Calculated properties

[r2SCAN] low-density a-InGaZnO4 model with ρ = 5.24 g·cm⁻³, O atom (bonded to 1 In and 3 Zn; 3.28 Å from the defect) at interstitial H (charge -1; as a hydroxyl; nearest metals Zn at 2.7 Å, In at 2.8 Å, Ga at 2.8 Å, In at 3.0 Å and Zn at 3.1 Å) (remark: not checked against measurements; a learned potential made the glass; metals trap two of the electrons, and in HSE06 such forms are almost never as stable as charge +1; includes a lasting rearrangement of the glass; without the cell's charged background, about 0.2 eV higher per unit of positive charge; with the core hole its sign may differ): O 1s XPS binding energy shift (initial-state approximation) referenced to the mean of all O sites in the defect-free film = 0.00 eV, initial-state chemical shift of the O 1s XPS binding energy from the same atom's defect-free value = 0.04 eV
[r2SCAN+rVV10] AlN(0001) slab in which three of every four top aluminum atoms carry NH2 and the fourth carries NH3, reaction N-H* + butanal → N-(butanal·H)*, A = 1.00 nm² per cell (remark: this method missed its lab check on barriers; the polar slab has an unscreened field): saddle-point energy relative to the isolated reactants = 0.15 eV
[r2SCAN+rVV10] (101) surface of α-cristobalite SiO2 with 4.9 Q³ silanols/nm², gain peak (mostly the antisymmetric deformation of CH3 bonded to N) in the infrared difference spectrum (after less before, reacting groups only, field normal to the surface, 20 cm-1 line width) of the step O-H* + SiMe2(NMe2)2 → O-SiMe(NMe2)2* + CH4, in-plane cell area of 1.6 nm² (remark: not checked against measurements; the product may have lower forms): per-cell gain in infrared absorption intensity, given as that of one equally tall line = 14 km/mol
[ωB97X-D3(BJ)] the gas-phase ligand exchange GeCl4 + SiH2Cl2 → GeHCl3 + SiHCl3: entropy change from separated reactants to the transition state on the singlet potential energy surface at 298 K and 1 bar = -165.6 J/(mol K), zero-point energy correction to the activation enthalpy from separated reactants (singlet pathway) = 4.1 kJ/mol
[B2GP-PLYP-D3(BJ)//ωB97X-D3(BJ)] the gas-phase ion-pair formation e⁻ + TiCpH3 → TiCpH2⁺ (rearranged) + H⁻ + e⁻ (remark: not checked against measurements): minimum energy thermochemically required for the reaction at 0 K = 8.23 eV
[PBE0-D3(BJ)/SMD//B3LYP-D4] Si–Si bond breaking by F⁻ attack on SiF3-SiH3 in water (cluster model for Si), 3 added explicit waters, c(etchant) = 1 mol/L, along the associative path (remark: this method missed its lab check; no saddle was found, so a constrained structure stands in for it; in ωB97M-V/SMD it lies below a neighboring minimum, so is no barrier from that side): free energy of the Si–F bond-forming transition state TS1 relative to the isolated reactants at 25 °C = 35.0 kJ/mol
[scalar-relativistic CCSD(T)] two-atom system of uncharged Al and Rh in free space, collision: head-on, energy: CM frame, electronic state: lowest found (remark: not checked against measurements): minimum internuclear distance at a collision energy of 1 eV = 1.638 angstrom, minimum internuclear distance at a collision energy of 3 eV = 1.567 angstrom, minimum internuclear distance at a collision energy of 10 eV = 1.419 angstrom, minimum internuclear distance at a collision energy of 30 eV = 1.228 angstrom, minimum internuclear distance at a collision energy of 100 eV = 0.988 angstrom, minimum internuclear distance at a collision energy of 300 eV = 0.751 angstrom
[RPBE on rescaled r2SCAN geometries] Pd (space group Fm-3m, No. 225), neutral vacancy (remark: not checked against measurements; run without spin, though r2SCAN would give the crystal moments): E_f = 1.02 eV [experiment: Pd (Fm-3m): vacancy formation energy = 1.85 eV (by positron annihilation)]
[rev-vdW-DF2] bare monoclinic HfO2(-111), ordered monolayer of the carboxylic acid C3H6O2 (R-COOH → RCOO* + H*, R = ethyl, H* on a surface anion), 2.29 molecules per nm², 1 per cell (remark: this kind of calculation missed its lab check): monolayer thickness (top atom of the uncoated surface to top atom of the molecules, excluding H) = 3.5 angstrom
[PBEsol] Ti on a Cu site at the Σ5 (310)[001] symmetric tilt grain boundary of θ-phase CuAl2, areal solute density 1/0.91 nm⁻² (remark: not checked against measurements; a lower, rearranged form isn't counted): impurity segregation energy at the most favourable site with respect to a substitutional lattice site in bulk CuAl2 (negative = exothermic) = -0.24 eV
[rev-vdW-DF2] gaseous Zr(C5H5)2(Me)Cl, from the crystal with space group P21/c, 4 formula units per primitive cell, an ordered model of a disordered crystal: total dipole moment μ_tot = 3.34 D, mean Zr-Cl bond length = 2.423 angstrom, mean Zr-C bond length = 2.510 angstrom
[r2SCAN+rVV10] single Mn atom on freestanding 1H-MoSe2 monolayer with an Se divacancy formed by removing the top and bottom Se atoms of one column, at its adsorption site: QTAIM charge of Mn = 0.60 e, Hirshfeld magnetic moment of Mn = 3.97 μB, spin moment of the whole cell (N↑ − N↓) = 3 μB, shortest Mn–Mo interatomic distance = 2.60 angstrom
[r2SCAN+rVV10//rev-vdW-DF2] CO2(ads) on Al3Ti(110) with Al termination (remark: the same calculation in rev-vdW-DF2 missed its lab check on binding energies): harmonic ΔG_ads at 200 °C, 10 Pa = 0.31 eV, harmonic ΔG_ads at 300 °C, 10 Pa = 0.55 eV, harmonic ΔG_ads at 400 °C, 10 Pa = 0.79 eV
[r2SCAN-D4/SMD//B3LYP-D4] wet-etch step in which aqueous HF2⁻ breaks the Ge-O bond of the GeO2 cluster model GeCl(OH)2-OGeH3, 3 added explicit waters, c(etchant) = 1 mol/L, along the associative path (remark: this method missed its lab check; the change with temperature is unreliable): log₁₀(k_TST/s⁻¹) per bond (80 °C, [etchant] = 1 M) = 7.9
[PBE0-D3(BJ)//ωB97X-D3(BJ)] gaseous 4-NCC6H4NH2, name: 4-aminobenzonitrile: vertical ionisation energy (VIE) = 8.28 eV, adiabatic ionisation energy = 8.04 eV
[rev-vdW-DF2] adsorbate-free monoclinic ZrO2(-111) surface, ordered monolayer of the carboxylic acid C3H6O2 (R-COOH → RCOO* + H*, R = ethyl, H* on a surface anion), 2-molecule cell, 4.51 molecules/nm² (remark: this kind of calculation missed its lab check): monolayer thickness (top atom of the uncoated surface to top atom of the molecules, excluding H) = 3.6 angstrom
[r2SCAN+rVV10//rev-vdW-DF2] BI3* → BI2* + I* on Mo(110) precovered with 23.2 B/nm², in-plane cell area 1.12 nm² (remark: not checked against measurements; an adsorbed state may be short-lived): reaction energy with each species adsorbed separately = -0.70 eV
[DD-RSH-CAM] cubic diamond (C), substitutional Mg impurity: spectral width of the emission at room temperature (h⁺ capture, initial q = -2) = 0.30 eV
[r2SCAN on r2SCAN+rVV10 geometries] Si27C18O45H54 model of porous organosilicate glass (SiCOH) with two methyls for every three silicon atoms, one HF molecule, closest guest–host pair H···H at 2.25 Å, in one cell's bottleneck centred 2.18 Å from the nearest atom of the glass without the guest (remark: not checked against measurements; the glass is a bond-switching model; a lower path may be missing): overall permeation barrier along the optimal minimum-energy path (MEP) through the glass, referenced to the isolated gas species = -0.14 eV, energy barrier for diffusion along the easiest path through the glass (highest point minus lowest-energy site) = 0.29 eV
[RPBE//rev-vdW-DF2] Si2Cl6 on Si-terminated TiSi(210) (b < c < a setting) (remark: the same calculation in rev-vdW-DF2 missed its lab check): adsorption energy E_ads (negative = bound) = 0.55 eV, ΔE_form with HCl, SiH4 and H2 gases as the energy reference = -3.46 eV
[LDA] ZrO2 in the tetragonal P42/nmc phase with 6.25% yttrium and 6.25% niobium substitution on the cation sublattice, 0% biaxial strain relative to the polar phase's (001) plane, lowest-energy orientation for this phase, one Zr28Y2Nb2O64 SQS cell (remark: the same calculation in r2SCAN+rVV10 missed its lab check): mean static relative permittivity at constant strain = 46.0, out-of-plane static dielectric constant (constant strain, c axis in plane) = 63.3, lowest principal clamped static permittivity ε^S = 20.9, middle principal static relative permittivity at fixed strain = 52.9, highest principal static k value at fixed strain = 64.1
[transition-state theory on optB88-vdW//r2SCAN+rVV10 (no better than guessing on published processes)] pristine TiN(100) against an amorphous SiO2 surface carrying 4.1 OH groups per nm², initial uptake of bis(cyclopentadienyl)dihydridomolybdenum after the inhibitor bis(dimethylamino)dimethylsilane (100 Pa; a full layer wherever it stays), precursor gas at 10 Pa (remark: r2SCAN+rVV10 missed its lab check on sticking probabilities; first steps on ideal surfaces, not a film's selectivity; one patch of a glass that a learned potential made; the slab has a lower form; this approach missed its lab check on selectivity; uptake on SiO2 is rough; uptake on TiN(100) may be too low): orders of magnitude in uptake-rate ratio, TiN(100) over SiO2, at 150 °C = 4.3, orders of magnitude in uptake-rate ratio, TiN(100) over SiO2, at 250 °C = 3.4, orders of magnitude in uptake-rate ratio, TiN(100) over SiO2, at 350 °C = 19.8
[ωB97X-D3(BJ)] the reactant complex of the gas-phase protolysis NiCl2 + N2H4 → Ni(NH2NH)Cl + HCl, triplet: distance between the H and Cl atoms that become bonded in the reaction = 2.54 angstrom, H–Cl Mayer BO (bond made in the reaction) = 0.06
[RPBE//r2SCAN+rVV10] OH-terminated β-Ga2O3(010) (5.8 terminal and 5.8 bridging groups per nm²) after exchange of 2.9 OH groups per nm² for fluorine, surface area of 1.37 nm² per cell: shift of the vacuum level from the unmodified surface, relative to the potential deep in the slab = 0.74 eV